DFT results

At the mBJ level, lutetium aluminum oxide (LuAl<sub>3</sub>O<sub>6</sub>) [R3] shows an effective mass of electrons of 0.44 m0.
At the r2SCAN+D3(BJ)-ATM level, cubic perovskite CsMgF<sub>3</sub> shows a volume per atom of 14.6 Å3/atom.
According to PBEsol, lanthanum zinc tin oxide (La<sub>2</sub>ZnSnO<sub>6</sub>) [R-3] (remark: doubtful) has a hole effective mass (harmonic mean over directions) of 1.142 m0.
At the PET-MAD-S 1.6 (machine-learned potential) level, SiGe [Pmna] (-3% biaxial (001) strain at constant perpendicular cell length) (remark: without LO-TO splitting) shows a highest-frequency Γ mode without LO–TO splitting of 526 cm^-1. Experiment gives Si0.5Ge0.5 (diamond-type random alloy, Fd-3m) a highest zone-centre phonon of 490 cm⁻¹ (film, 300 K, Raman scattering).